{"formula": "Ga₃AsSb₂", "sg": "Pmm2", "xc": "r2SCAN", "remark": "without LO-TO splitting", "top zone-centre optical mode [1/cm]": 246}
{"formula": "Mg₂Zn₄S₅Te", "sg": "P3", "xc": "PBEsol", "bulk elastic modulus [GPa]": 65}
{"formula": "VAl", "sg": "Cmmm", "xc": "HSE06", "remark": "doubtful: it includes the strain energy of another functional's geometry", "formation energy from the elements [eV per atom]": -0.3}
{"formula": "Y₃BiO₄Se₂", "sg": "Amm2", "xc": "PBEsol", "formation energy from the elements [eV per atom]": -2.6}
{"formula": "B₇N₄P₃", "sg": "I4̄m2", "case": "at 4.5 GPa", "xc": "PET-OMAD-S (machine-learned potential)", "average κL at 300 K [W m⁻¹ K⁻¹]": 134.5, "lattice thermal conductivity perpendicular to the c axis at 300 K [W m⁻¹ K⁻¹]": 162.9, "Tr(κL)/3 at 300 K with zero isotopic mass variance [W m⁻¹ K⁻¹]": 147.4}
{"formula": "Ga₃Al₄P₇", "sg": "R3m", "xc": "r2SCAN", "remark": "without LO-TO splitting", "top zone-centre optical mode [1/cm]": 481}
{"formula": "NaInS₂", "sg": "P3m1", "xc": "SOGGA", "static k value": 12}
{"formula": "Cd₂Pb₃S₃Se₂", "sg": "Imm2", "case": "on the lattice of Cd2Hg3S3Se2", "xc": "OFR2", "computed energy band gap [eV]": 0.5}
{"formula": "Sn2SiC3", "sg": "Imm2", "xc": "HSE06", "conduction-band effective mass [mₑ]": 0.29}
{"formula": "CdHg₂Zn₃S₆", "sg": "P3m1", "xc": "r2SCAN", "formation energy from the elements [eV per atom]": -0.7}
{"formula": "Ti₃Ru₂PtFe₃Al₃", "sg": "Imm2", "xc": "PBEsol", "isotropic aggregate VP [km s⁻¹]": 6.570, "transverse wave speed cT in a polycrystalline solid [km s⁻¹]": 3.631, "Debye temperature (elastic) [K]": 512.7}
{"formula": "Si₃C", "sg": "P3̄m1", "xc": "r2SCAN", "volume per atom [A^3/atom]": 15}
{"formula": "CsKRb₂Br₄F₄", "sg": "Amm2", "xc": "r2SCAN+D4", "conduction-band effective mass [mₑ]": 1.40}
{"formula": "CsRbTe", "sg": "P4₂/mmc", "xc": "LDA", "remark": "doubtful: it includes the strain energy of another functional's geometry", "formation energy from the elements [eV per atom]": -1.0}
{"formula": "CsBr", "sg": "P6₃/mmc", "case": "started as wurtzite", "xc": "DD-r2SCANH", "computed minimum direct band gap [eV]": 7.434, "expt.": "CsBr (CsCl type, Pm-3m): band gap 7.3 eV (mostly low-temperature values)"}
{"formula": "Mg2GeO4", "sg": "Imma", "case": "at 16 GPa", "xc": "PBEsol", "volume per atom [A^3/atom]": 9, "expt.": "Mg2GeO4 (Fd-3m) at ambient pressure: volume 10.01 Å³/atom (diffraction)"}